DFT results

At the DFT-r2SCAN level, P substituting for As in Ca2AlGeAs (P-1) (1 in 6) shows a cell parameter a of 4.257 Å, a b-axis lattice constant of 6.613 Å, a unit-cell parameter c of 8.701 Å, a mean distance between the dopant and the closest atom of 2.429 Å and a ΔV/V (per-atom volumes) of -0.551 %.
According to DFT-HSE06, PbSbO2I (#63) has a cell parameter a of 5.787 Å, a b-axis lattice constant of 13.83 Å, a unit-cell parameter c of 5.542 Å, a density ρ of 7.307 g/cm3, an average distance from each atom to its closest neighbor of 2.456 Å and an average distance between I and its 20 nearest neighbours of 3.858 Å.
At the DFT-r2SCAN level, Hg substituting for In (site 1 of 3) in In6GaAs7 (I-4m2) (1 in 12) shows a cell parameter a of 4.255 Å, a unit-cell parameter c of 42.69 Å, an average distance from the impurity site to the 4 nearest atoms of 2.637 Å and a ΔV/V (per-atom volumes) of -0.137 %.
According to DFT-r2SCAN, Al substituting for Ga (next to 2 As and 2 P) in InGa3PAs3 (#38) (1 in 12) has a cell parameter a of 4.044 Å, a b-axis lattice constant of 8.106 Å, a unit-cell parameter c of 11.47 Å, an average distance from the impurity site to the 4 nearest atoms of 2.465 Å and a ΔV/V (per-atom volumes) of 0.013 %.
At the DFT-r2SCAN level, AgNi5Se8 (#119) shows a cell parameter a of 7.168 Å and a unit-cell parameter c of 10.14 Å.
According to DFT-r2SCAN, N substituting for S (site 4 of 4) in Y2MnS4 (#36) (1 in 16) (remark: not the ground state) has a cell parameter a of 3.766 Å, a b-axis lattice constant of 12.29 Å, a unit-cell parameter c of 12.60 Å, an average distance from the impurity site to the 4 nearest atoms of 2.205 Å and a ΔV/V (per-atom volumes) of -3.465 %.
According to DFT-r2SCAN, ordered AlAs0.5Sb0.5 (#8) has a cell parameter a of 7.802 Å, a b-axis lattice constant of 25.15 Å and a unit-cell parameter c of 3.895 Å.
At the DFT-PBEsol level, FeIr4ZnGa2 (#123) shows a cell parameter a of 4.241 Å and a unit-cell parameter c of 5.989 Å.
At the DFT-r2SCAN level, K2BaMo2O8 (#166) shows a cell parameter a of 6.002 Å and a unit-cell parameter c of 21.40 Å.
At the DFT-PBEsol level, Mn3Ge2 (#166) shows a cell parameter a of 4.997 Å, a unit-cell parameter c of 17.99 Å, a density ρ of 7.944 g/cm3, an average distance from each atom to its closest neighbor of 2.459 Å and a minimum atomic pair distance r_min of 2.448 Å.
At the DFT-HSE06 level, Rb2KRhF6 (#225) shows a cell parameter a of 8.971 Å, a density ρ of 3.928 g/cm3, an average distance from each atom to its closest neighbor of 2.269 Å and a minimum atomic pair distance r_min of 1.974 Å. As measured, it has a = 8.876 Å (diffraction) and a density of 4.01 g/cm³ (elpasolite, powder).
According to r²SCAN+rVV10, Se substituting for Te in TeO2 (tellurium dioxide) (#15) (1 in 8) has a cell parameter a of 7.217 Å, a b-axis lattice constant of 4.934 Å, a unit-cell parameter c of 5.222 Å, an average distance from the impurity site to the 4 nearest atoms of 1.863 Å and a ΔV/V (per-atom volumes) of -0.630 %.
At the DFT-r2SCAN level, HfTi4NbN6 (#6) shows a cell parameter a of 5.299 Å, a b-axis lattice constant of 3.054 Å and a unit-cell parameter c of 7.480 Å.
According to r²SCAN+D3(BJ), Sn substituting for In in InGeTe (#166) (1 in 8) has a cell parameter a of 4.213 Å, an average distance from the impurity site to the 4 nearest atoms of 2.819 Å and a ΔV/V (per-atom volumes) of 0.455 %.
According to DFT-r2SCAN, Au substituting for Zn (12-fold site) in AgCu4Zn8 (#12) (1 in 16) has a cell parameter a of 9.935 Å, a b-axis lattice constant of 8.465 Å, a unit-cell parameter c of 4.980 Å, an average distance from the impurity site to the 12 nearest atoms of 2.751 Å and a ΔV/V (per-atom volumes) of 1.637 %.
At the r²SCAN+D3(BJ) level, Sn substituting for W in 2H-tungsten disulphide (1 in 8) shows a cell parameter a of 3.239 Å, a unit-cell parameter c of 12.27 Å, an average distance from the impurity site to the 6 nearest atoms of 2.509 Å and a ΔV/V (per-atom volumes) of 3.432 %.
According to DFT-r2SCAN, Sn substituting for Te in zinc blende ZnTe (1 in 16) has a cell parameter a of 6.110 Å, an average distance from the impurity site to the 4 nearest atoms of 2.595 Å and a ΔV/V (per-atom volumes) of -0.137 %.
At the DFT-r2SCAN level, Ta4GaTe4Se4 (F-43m) shows a cell parameter a of 10.96 Å. Measurements on Ta4GaTe4Se4 (F-43m) find a = 10.842 Å (295 K, diffraction).
At the DFT-PBEsol level, Mn2FeCo (#139) (remark: doubtful) shows a cell parameter a of 3.446 Å, a unit-cell parameter c of 6.881 Å, a density ρ of 9.131 g/cm3, an average distance from each atom to its closest neighbor of 2.435 Å and a minimum atomic pair distance r_min of 2.435 Å.
At the DFT-PBEsol level, W substituting for Pu in PuH2 (Fm-3m) (1 in 8) (remark: not the ground state) shows a cell parameter a of 5.118 Å, an average distance from the impurity site to the 8 nearest atoms of 1.891 Å and a ΔV/V (per-atom volumes) of -7.133 %.
According to DFT-r2SCAN, W substituting for Zr in ZrRuRhGa (F-43m) (1 in 8) has a cell parameter a of 6.249 Å, an average distance from the impurity site to the 8 nearest atoms of 2.630 Å and a ΔV/V (per-atom volumes) of -0.739 %.
According to DFT-r2SCAN, Mg substituting for Sn in Ag6SnSb (#123) (1 in 4) has a cell parameter a of 4.213 Å, a unit-cell parameter c of 8.522 Å, an average distance from the impurity site to the 12 nearest atoms of 2.938 Å and a ΔV/V (per-atom volumes) of -1.094 %.
According to DFT-r2SCAN, Bi substituting for Ge (next to 5 Ge, 2 Nb and 3 Ta) in TaNb2Ge6 (C222) (4.17% Bi) has a cell parameter a of 5.013 Å, a b-axis lattice constant of 8.685 Å, a unit-cell parameter c of 6.801 Å, an average distance from the impurity site to the 10 nearest atoms of 2.902 Å and a ΔV/V (per-atom volumes) of 2.073 %.
According to DFT-r2SCAN, Li substituting for Mg (14-fold site) in Mg8YZn4 (#139) (1 in 32) has a cell parameter a of 9.730 Å, a unit-cell parameter c of 5.404 Å, an average distance from the impurity site to the 14 nearest atoms of 3.133 Å and a ΔV/V (per-atom volumes) of -0.308 %.
At the DFT-PBEsol level, Sn substituting for Si in Ti2Mn2Ir2GaSi (#115) (1 in 4) shows a cell parameter a of 4.207 Å, a unit-cell parameter c of 5.945 Å, an average distance from the impurity site to the 8 nearest atoms of 2.641 Å and a ΔV/V (per-atom volumes) of 2.068 %.
At the DFT-r2SCAN level, Ca2Ni3CuSi2 (#156) shows a cell parameter a of 3.981 Å, a unit-cell parameter c of 9.896 Å, a density ρ of 4.596 g/cm3, an average distance from each atom to its closest neighbor of 2.450 Å and a minimum atomic pair distance r_min of 2.307 Å.
According to DFT-r2SCAN, Ag2Sn (#139) has a cell parameter a of 3.694 Å, a unit-cell parameter c of 8.757 Å, a density ρ of 9.293 g/cm3, an average distance from each atom to its closest neighbor of 2.888 Å and a minimum atomic pair distance r_min of 2.888 Å.
At the DFT-r2SCAN level, WC-type niobium mononitride (#187) shows a cell parameter a of 2.953 Å and a unit-cell parameter c of 2.877 Å. In experiments on it, a = 2.95 Å (WC type, Nb-rich limit of homogeneity range).
At the DFT-r2SCAN level, Ta substituting for Ti in Ti2W (#164) (1 in 36) shows a cell parameter a of 4.490 Å, a unit-cell parameter c of 2.804 Å, an average distance from the impurity site to the 14 nearest atoms of 2.955 Å and a ΔV/V (per-atom volumes) of 0.181 %.
At the DFT-r2SCAN level, Hf substituting for Mo in cubic perovskite BaMoO3 (Pm-3m) (1 in 8) shows a cell parameter a of 4.056 Å, an average distance from the impurity site to the 6 nearest atoms of 2.056 Å and a ΔV/V (per-atom volumes) of 1.352 %.
According to DFT-r2SCAN, HfPd2Ag (#123) has a cell parameter a of 3.415 Å and a unit-cell parameter c of 5.785 Å.
At the DFT-PBEsol level, Cu substituting for Co in Fe2CoPt2Ni3 (P4mm) (1 in 4) shows a cell parameter a of 3.701 Å, a unit-cell parameter c of 7.015 Å, an average distance from the impurity site to the 12 nearest atoms of 2.594 Å and a ΔV/V (per-atom volumes) of 0.277 %.